DFT results

crystal  symmetry  system  theory  remark  result  experiment
Fe6CoNi  P4/mmm, #123  -  r2SCAN  -  V/N 12 Å³ per atom  -
Ir3Al4  R-3m  (0001) surface, 20.2 Å film  LDA  -  electron work function 4.7 eV  -
Zr4RhGa  I422, #97  (1 0 0) slab, 13.3 Å thick film  HSE06  -  electron work function 3.3 eV  -
Ba5Ga5Si  P-6m2, #187  antimony substitutional on silicon, 1 out of 4  HSE06  doubtful  DOS within ~0.4 eV of E_F 0.235 states/eV per atom  -
Rb2RuCl5Br  I4mm, #107  (1 0 0) slab, 7.0 Å thick film  HSE06  -  valence band maximum below the vacuum level 7.0 eV  -
Ti3Mo2Pt  Cmmm, #65  (0 1 0) slab, 19.9 Å thick film  r2SCAN  -  surface energy γ 2.3 J/m^2  -
BaSr2CrF8  P-1, #2  (1 1 0) slab, 10.6 Å thick film  r2SCAN  -  electron affinity 2.0 eV  -
NaSe2  I-42d  -  r2SCAN  -  lattice parameter along the a axis 10.27 angstrom; lattice parameter c 12.11 angstrom  a = 10.193, c = 12.218 Å (diffraction)
CsC2N5  C2/c, #15  (0 0 1) slab, 6.0 Å thick film  r2SCAN  -  valence band maximum below the vacuum level 6.9 eV  -
YFe2Ge2  I4/mmm, #139  -  PBEsol  -  magnetization M 0.2 Bohr magnetons per atom  -
LaSeO3F  P2_1/m, #11  (0 1 0) slab, 11.1 Å thick film  PBEsol  doubtful: the cells may differ in a second way, such as a distortion that only some of them made, so their differences needn't come from the stated change  surface energy γ 0.4 J/m^2  -
YbNi2Ge2  I4/mmm, #139  (1 0 0) slab, 8.0 Å thick film  rev-vdW-DF2  doubtful: it includes the strain energy of another functional's geometry  surface energy γ 1.4 J/m^2  -
PdIn  Pm-3m, #221  magnesium substitutional on indium, 1 out of 16  vdW-DF2  -  DOS within ~0.4 eV of E_F 0.402 states/eV per atom  -
Mg7ScRh2Ag6  I4mm, #107  -  r2SCAN  doubtful: the k-mesh, or the interpolation on it, may be too coarse  lattice parameter along the a axis 4.539 angstrom; lattice parameter c 27.01 angstrom  -
CaMg8  I4/mmm, #139  zinc substitutional on magnesium (next to 1 Ca and 11 Mg), 1 out of 24  PBEsol  -  DOS within ~0.4 eV of E_F 0.478 states/eV per atom  -
NbMo5Pt2  P-4m2  -  r2SCAN  -  ρ 12.64 g/cm3; ⟨d_NN⟩ 2.576 angstrom; lattice parameter along the a axis 5.011 angstrom; lattice parameter c 5.037 angstrom; Mo–neighbour distance averaged over the 14 closest atoms 2.916 angstrom; Nb–neighbour distance averaged over the 14 closest atoms 2.922 angstrom  -
Ru3Rh2Co7  P3m1, #156  -  HSE06  -  DOS within ~0.4 eV of E_F 0.488 states/eV per atom; spin polarization near the Fermi level -18.45 %; maximum atom-resolved spin moment 2.319 μ_B  -
B2 GdAl  -  (1 1 0) slab, 5.1 Å thick film  r2SCAN  -  magnetization M 3.9 Bohr magnetons per atom  -
TiAl3N4  I4/mmm, #139  (1 0 0) slab, 10.3 Å thick film  TM  -  DOS within ~0.2 eV of E_F 0.330 states/eV per atom  -
Cs2PtF4BrCl  I4mm, #107  -  LDA  doubtful: it includes the strain energy of another functional's geometry  formation energy per atom -2.0 eV/atom  -
La4Sn3  I-43d, #220  -  HSE06  -  formation energy per atom -0.9 eV/atom  -
PtPS  P2_13, #198  -  TM  doubtful: it includes the strain energy of another functional's geometry  formation energy per atom -0.4 eV/atom  -
fluorite-type PtSn2  Fm-3m, #225  cobalt substitutional on tin, 1 out of 16  r2SCAN  -  DOS within ~0.4 eV of E_F 0.432 states/eV per atom; spin polarization near the Fermi level -30.25 %; total magnetic moment per cell 2.66 μ_B; maximum atom-resolved spin moment 2.184 μ_B  -
PtAl3InGa  I2_12_12_1, #24  -  r2SCAN  -  V/N 19 Å³ per atom  -